| compound | space group | functional | remark | result | measured |
|---|---|---|---|---|---|
| BaAg2Sb2 | I4/mmm | DFT-r2SCAN | - | volume 27.5 Å³ per atom | - |
| LiCaAu₂ | Fm-3m | r2SCAN, from the optical spectrum | - | plasma frequency of the conduction electrons 6.03 eV | - |
| ordered Rb₀.₅Na₁.₅SO₄ | P-3m1 | r2SCAN+rVV10 | - | mass density 3.11 g/cm^3; decomposition energy (negative if stable) 26 meV per atom; cohesive energy (E_coh) 4.37 eV per atom | - |
| cubic Cs₂AgSbCl₆ | - | r2SCAN+rVV10 | - | mass density 3.93 g/cm^3; decomposition energy (negative if stable) -13 meV per atom; cohesive energy (E_coh) 3.13 eV per atom | - |
| InSeCl | Cm | HSE06+D3 | - | formation energy -0.94 eV per atom | - |
| La₂Ni₂I | Ama2 | phonons alone in r2SCAN, at 300 K | - | electron mean free path λ at 300 K (r2SCAN) 2.6 nm | - |
| cubic HgF₂ | - | DFT-r2SCAN | - | net magnetization 0.00 μB/atom | - |
| Ba3In2O5Cl2 | I213 | DFT-HSE06 | - | calculated VBM–CBM gap 4.26 eV | - |
| HoNb₂₁O₅₄ | P2 | DFT-r2SCAN | - | volume 13.9 Å³ per atom | - |
| K3NaBe2F8 | P-3m1 | DFT-r2SCAN | - | mass density 2.68 g/cm^3; decomposition energy (negative if stable) -3 meV per atom; cohesive energy (E_coh) 4.61 eV per atom | - |
| LiCuF₄ | I4/mcm | DFT-r2SCAN | - | ε(0) 16.4 | - |
| KNa₂Nb₂O₂(PO₄)₃ | Cc | DFT-r2SCAN | - | volume 12.9 Å³ per atom | - |
| LuNi₂In | Fm-3m | PBEsol, Reuss's bound at 300 K | - | Reuss-averaged bulk modulus at 300 K (PBEsol) 119.1 GPa | - |
| Cs2SrGeO4 | P21/m | DFT-r2SCAN | - | mass density 4.86 g/cm^3; decomposition energy (negative if stable) -20 meV per atom; cohesive energy (E_coh) 4.51 eV per atom | - |
| Na₂Sr₂Ti₄VSi₂O₁₆(PO₄) | C2 | DFT-r2SCAN | without LO-TO splitting | highest-frequency Γ mode without LO–TO splitting 1052 cm⁻¹ | - |
| BaAu2GeSe4 | P-421c | r2SCAN+rVV10 | - | net magnetization 0.00 μB/atom | - |
| YGa | Cmcm | DFT-r2SCAN | - | volume 23.9 Å³ per atom | volume 23.79 Å³/atom (diffraction) |
| Ge₃(BO₃)₄ | I-43d | DFT-r2SCAN | - | formation energy -2.13 eV per atom | - |
| CsCl-type ErMg | - | DFT-r2SCAN | - | mass density 5.99 g/cm^3; electronic DOS g(EF) 1.18 per eV per atom | - |
| Ba₂TiSnO₆ | Fm-3m | r2SCAN with independent particles and G0W0's gap | - | ion-clamped dielectric constant within the independent-particle approximation (IPA) 4.31; Abbe's number 32.0; polarization-dependent absorption edge shift 0.00 eV; absorption coefficient at 230 nm 35.29 per μm | - |
| BaCdSbH | P-3m1 | DFT-r2SCAN | - | mass density 5.84 g/cm^3; decomposition energy (negative if stable) 14 meV per atom; cohesive energy (E_coh) 2.75 eV per atom | - |
| RbBF₄ | I4₁/amd | r2SCAN+rVV10 | - | lowest zone-center optical phonon frequency 21 cm⁻¹; frequency of the highest optical mode at the Γ point (LO–TO splitting included) 1165 cm⁻¹ | - |
| Ag₅Hg₄P₈Cl₅ | C2/m | r2SCAN+rVV10 with independent particles and HSE06's gap, at 589 nm | - | optical birefringence at λ = 589 nm (provided ħω is below the direct bandgap) 0.348; sub-direct-gap refractive index n(589 nm) 2.95 | - |
| Mg2PdZn | Fm-3m | DFT-r2SCAN | - | spectral width of the hyperbolic region 0.00 eV; chroma in the L*a*b* color space 6; CIELAB L* 90; color coordinate a* -6; b* value -1; lowest plasma energy Ep over electric-field directions 8.22 eV | - |